DFT results

According to DFT (r2SCAN), the point defect Hf_Cd in stannite Cu2CdSiTe4 (1 in every 4 substituted) has a lattice parameter along the a axis of 6.163 angstrom, a lattice parameter c of 11.88 angstrom, an average bond length at the dopant site (4 nearest neighbors) of 2.749 angstrom and a per-atom volume change ΔV/V_0 of 0.709 %.
According to DFT (r2SCAN), ZrNb3Al2C2 (P3m1) has a lattice parameter along the a axis of 3.150 angstrom, a lattice parameter c of 14.13 angstrom, a D_calc of 6.122 g/cm^3, a mean nearest-neighbour (NN) spacing of 2.373 angstrom and a minimum interatomic distance of 2.188 angstrom.
At the DFT (r2SCAN) level, inverse spinel CuGa2O4 (Imma) shows a lattice parameter along the a axis of 5.673 angstrom, a unit-cell parameter b of 5.787 angstrom and a lattice parameter c of 8.708 angstrom.
According to hybrid DFT (HSE06), YCrO4F (C2/m) has a lattice parameter along the a axis of 9.208 angstrom, a unit-cell parameter b of 7.149 angstrom and a lattice parameter c of 6.629 angstrom.
At the DFT (r2SCAN) level, Sc12TiCu13O26 (R-3) shows a lattice parameter along the a axis of 11.55 angstrom and a lattice parameter c of 17.05 angstrom.
According to DFT (r2SCAN), TiCu4 (Pnma) has a lattice parameter along the a axis of 4.475 angstrom, a unit-cell parameter b of 4.299 angstrom, a lattice parameter c of 12.82 angstrom, a D_calc of 8.134 g/cm^3, a mean nearest-neighbour (NN) spacing of 2.517 angstrom and a minimum interatomic distance of 2.476 angstrom. In the lab, it shows a = 4.53, b = 4.342, c = 12.93 Å (electron diffraction, on the paper's own axes).
At the DFT (r2SCAN) level, Zn substituting for Al (site 1 of 2) in Ti3TaAl4 (C2/m) (1 in 16) shows a lattice parameter along the a axis of 9.896 angstrom, a unit-cell parameter b of 5.620 angstrom, a lattice parameter c of 4.953 angstrom, an average bond length at the dopant site (12 nearest neighbors) of 2.831 angstrom and a per-atom volume change ΔV/V_0 of -0.312 %.
At the DFT (r2SCAN) level, In3PAs2 (P21) shows a lattice parameter along the a axis of 4.262 angstrom, a unit-cell parameter b of 7.001 angstrom and a lattice parameter c of 11.28 angstrom.
At the DFT (r2SCAN) level, the point defect Cl_Se (site 1 of 3) in ordered Cd0.6Hg0.4Se (Imm2) (4% Cl-doped) shows a lattice parameter along the a axis of 4.377 angstrom, a unit-cell parameter b of 21.79 angstrom, a lattice parameter c of 6.170 angstrom, an average bond length at the dopant site (4 nearest neighbors) of 2.946 angstrom and a per-atom volume change ΔV/V_0 of 1.050 %.
At the r2SCAN+rVV10 level, SnS (Cmc21) shows a lattice parameter along the a axis of 3.982 angstrom, a unit-cell parameter b of 11.47 angstrom, a lattice parameter c of 4.321 angstrom, a D_calc of 5.073 g/cm^3, a mean nearest-neighbour (NN) spacing of 2.608 angstrom and a mean separation ⟨d⟩ between sulfur and its 3 closest neighbors of 2.643 angstrom. In experiments on SnS (Pnma), the density is 5.08 g/cm³ (288 to 298 K).
At the DFT (r2SCAN) level, Nb4ZnSi (P4/mcc) shows a lattice parameter along the a axis of 6.226 angstrom, a lattice parameter c of 5.104 angstrom, a D_calc of 7.806 g/cm^3, a mean nearest-neighbour (NN) spacing of 2.608 angstrom and a minimum interatomic distance of 2.552 angstrom.
At the DFT (r2SCAN) level, the point defect Cd_V in karelianite (V2O3) (1 in every 16 substituted) shows a lattice parameter along the a axis of 5.016 angstrom, a lattice parameter c of 13.97 angstrom, an average bond length at the dopant site (6 nearest neighbors) of 2.261 angstrom and a per-atom volume change ΔV/V_0 of 1.431 %.
According to DFT (PBEsol), K2PuCl6 (C2/m) has a lattice parameter along the a axis of 12.55 angstrom, a unit-cell parameter b of 7.141 angstrom, a lattice parameter c of 7.348 angstrom, a D_calc of 3.322 g/cm^3, a mean nearest-neighbour (NN) spacing of 2.688 angstrom and a β (conventional cell) of 125.7 deg. When it is measured, b = 7.611 Å (powder X-ray diffraction, on the paper's own axes).
According to r2SCAN+rVV10, the point defect Cd_Bi (site 2 of 2) in Ge2Bi2Te5 (R3m) (1 in every 8 substituted) has a lattice parameter along the a axis of 4.241 angstrom, a lattice parameter c of 54.05 angstrom, an average bond length at the dopant site (6 nearest neighbors) of 3.078 angstrom and a per-atom volume change ΔV/V_0 of -1.477 %.
At the hybrid DFT (HSE06) level, the point defect Br_Cl (next to 1 Mn) in Rb2MnCl4 (I4/mmm) (1 in every 16 substituted) shows a lattice parameter along the a axis of 5.087 angstrom, a lattice parameter c of 16.40 angstrom, an avg. dopant–NN distance of 2.706 angstrom and a per-atom volume change ΔV/V_0 of 0.829 %.
At the DFT (r2SCAN) level, the point defect N_O in HfGeO4 (C2/c) (1 in every 16 substituted) shows a lattice parameter along the a axis of 6.862 angstrom, a unit-cell parameter b of 10.50 angstrom, a lattice parameter c of 4.859 angstrom, an avg. dopant–NN distance of 1.821 angstrom and a per-atom volume change ΔV/V_0 of 0.904 %.
According to DFT (r2SCAN), the point defect Ta_W (site 1 of 2) in ordered W0.8Mo0.2N (P-6m2) (1 in every 16 substituted) has a lattice parameter along the a axis of 2.865 angstrom, a lattice parameter c of 14.46 angstrom, an average bond length at the dopant site (6 nearest neighbors) of 2.200 angstrom and a per-atom volume change ΔV/V_0 of 0.470 %.
At the r2SCAN+D3(BJ) level, NbMoS2Se2 (Pm) shows a lattice parameter along the a axis of 5.741 angstrom, a unit-cell parameter b of 3.312 angstrom and a lattice parameter c of 12.62 angstrom.
According to DFT (r2SCAN), the point defect Ga_Si (site 1 of 2) in La2PtAl6Si4 (R-3m) (1 in every 16 substituted) has a lattice parameter along the a axis of 4.191 angstrom, a lattice parameter c of 53.26 angstrom, an average bond length at the dopant site (4 nearest neighbors) of 2.535 angstrom and a per-atom volume change ΔV/V_0 of 0.195 %.
According to DFT (r2SCAN), the point defect Ru_Pt in Pt2B (P63/mmc) (1 in every 16 substituted) has a lattice parameter along the a axis of 2.904 angstrom, a lattice parameter c of 10.41 angstrom, an average bond length at the dopant site (3 nearest neighbors) of 2.132 angstrom and a per-atom volume change ΔV/V_0 of -1.012 %.
According to DFT (r2SCAN), the point defect In_Al in ordered Ga0.5Al0.5BAs2 (Amm2) (1 in every 4 substituted) has a lattice parameter along the a axis of 3.675 angstrom, a unit-cell parameter b of 7.345 angstrom, a lattice parameter c of 10.86 angstrom, an average bond length at the dopant site (4 nearest neighbors) of 2.521 angstrom and a per-atom volume change ΔV/V_0 of 1.523 %.
According to DFT (r2SCAN), TiO2-II (Pbcn) has a lattice parameter along the a axis of 4.545 angstrom, a unit-cell parameter b of 5.513 angstrom and a lattice parameter c of 4.894 angstrom. In experiments on TiO2 (Pbcn), a = 4.531, b = 5.501, c = 4.906 Å (powder, on the paper's own axes).
At the DFT (r2SCAN) level, the point defect Au_Ag in NaAgC2N2 (R-3m) (1 in every 4 substituted) shows a lattice parameter along the a axis of 3.609 angstrom, a lattice parameter c of 27.26 angstrom, an average bond length at the dopant site (2 nearest neighbors) of 1.975 angstrom and a per-atom volume change ΔV/V_0 of -0.801 %.
At the DFT (r2SCAN) level, the point defect Hf_Mo in rocksaline MgMoN2 (5.56% Hf-doped) shows a lattice parameter along the a axis of 2.925 angstrom, a lattice parameter c of 10.51 angstrom, an average bond length at the dopant site (6 nearest neighbors) of 2.177 angstrom and a per-atom volume change ΔV/V_0 of 0.875 %.
At the DFT (r2SCAN) level, LaNiRuGe2 (I-4m2) shows a lattice parameter along the a axis of 4.098 angstrom, a lattice parameter c of 10.78 angstrom, a D_calc of 8.146 g/cm^3, a mean nearest-neighbour (NN) spacing of 2.577 angstrom and a minimum interatomic distance of 2.415 angstrom.
According to hybrid DFT (HSE06), the point defect Pt_Si (site 1 of 2) in alpha-Si3N4 (1 in every 12 substituted) has a lattice parameter along the a axis of 7.771 angstrom, a lattice parameter c of 5.642 angstrom, an average bond length at the dopant site (4 nearest neighbors) of 1.983 angstrom and a per-atom volume change ΔV/V_0 of 2.760 %.
At the DFT (r2SCAN) level, Hf5Zn2Al (Fmmm) shows a lattice parameter along the a axis of 6.099 angstrom, a unit-cell parameter b of 6.101 angstrom, a lattice parameter c of 16.33 angstrom, a D_calc of 11.48 g/cm^3, a mean nearest-neighbour (NN) spacing of 2.929 angstrom and a mean separation ⟨d⟩ between aluminum and its 12 closest neighbors of 3.049 angstrom.
At the DFT (r2SCAN) level, PtPd8As2 (C2/m) shows a lattice parameter along the a axis of 14.14 angstrom, a unit-cell parameter b of 4.064 angstrom, a lattice parameter c of 6.417 angstrom, a D_calc of 11.80 g/cm^3, a mean nearest-neighbour (NN) spacing of 2.476 angstrom and a β (conventional cell) of 114.1 deg.
At the DFT (r2SCAN) level, In2GaPAs2 (P1) shows a lattice parameter along the a axis of 5.884 angstrom, a unit-cell parameter b of 7.226 angstrom and a lattice parameter c of 8.326 angstrom.
At the hybrid DFT (HSE06) level, the point defect Rh_Cu (site 1 of 2) in kesterite-type Cu2ZnGeS4 (1 in every 10 substituted) shows a lattice parameter along the a axis of 5.348 angstrom, a lattice parameter c of 10.66 angstrom, an average bond length at the dopant site (4 nearest neighbors) of 2.388 angstrom and a per-atom volume change ΔV/V_0 of 0.716 %.
According to hybrid DFT (HSE06), the point defect Pb_Ge in orthorhombic CaGeO3 perovskite (1 in every 8 substituted) has a lattice parameter along the a axis of 5.371 angstrom, a unit-cell parameter b of 7.535 angstrom, a lattice parameter c of 5.316 angstrom, an average bond length at the dopant site (6 nearest neighbors) of 2.090 angstrom and a per-atom volume change ΔV/V_0 of 4.178 %.
According to DFT (r2SCAN), the point defect W_Pd in TaPd (P4/nmm) (25% W-doped) has a lattice parameter along the a axis of 3.263 angstrom, a lattice parameter c of 6.223 angstrom, an average bond length at the dopant site (14 nearest neighbors) of 2.963 angstrom and a per-atom volume change ΔV/V_0 of 1.091 %.